Simulation summary

Q: What does MACE-MPA-0 (machine-learned potential) give for cubic NaTaO3 [Pm-3m]?
A: The V/N is 13 Å3/atom.
As measured, it has a volume of 12.15 Å³/atom (diffraction).

Q: What does AM05 give for barium monoferrite (BaFe2S4) [I4/m]?
A: The magnetization M is 0.0 μB/atom.

Q: What does r2SCAN give for a sheet of NaF2 (remark: doubtful)?
A: The work function Φ is 6.6 eV.

Q: What does PBE give for Al [Fm-3m]?
A: The D(E) averaged from about 0.2 eV below to about 0.2 eV above E_F is 0.395 states/eV per atom, the Fermi-surface average of v_F is 15.06 10⁵ m/s, the arithmetic mean of the Voigt and Reuss shear moduli is 31.54 GPa, the Hill-averaged Young's modulus is 83.45 GPa, the elastic stiffness coefficient c11 is 114.4 GPa and the elastic stiffness coefficient c12 is 60.46 GPa.
As measured, it has a shear modulus of 26 GPa (fcc), a Young's modulus of 70 GPa (bulk), a C11 of 108 GPa (fcc) and a C12 of 62.6 GPa (single crystal, 293 K, ultrasonic).

Q: What does PBEsol give for rhombohedral AgAlSSe [R3m] ((0001) biaxial strain, ε = -3%) (remark: without LO-TO splitting)?
A: The highest Γ-point phonon frequency is 533 1/cm.

Task: estimate the PET-MAD-S 1.6 (machine-learned potential) result for cubic Pt3Al7 [Im-3m] ((110) biaxial strain, ε = -2%).
Answer: strain-induced change in total energy 8.182 meV atom⁻¹ and half-trace of the in-plane stress tensor (compression negative) -3.956 GPa

Task: estimate the MACE-MPA-0 (machine-learned potential) result for triclinic K4SnO4 [P-1] ((001) biaxial strain, ε = -1.5%).
Answer: V/N 21 Å3/atom
Experiment gives unstrained K4SnO4 (P-1) a volume of 19.83 Å³/atom (diffraction).

Q: What does PBEsol give for tetragonal LaVO4 [I41/amd] (remark: doubtful)?
A: The reciprocal of the direction-averaged inverse hole effective mass is 1.481 m_e.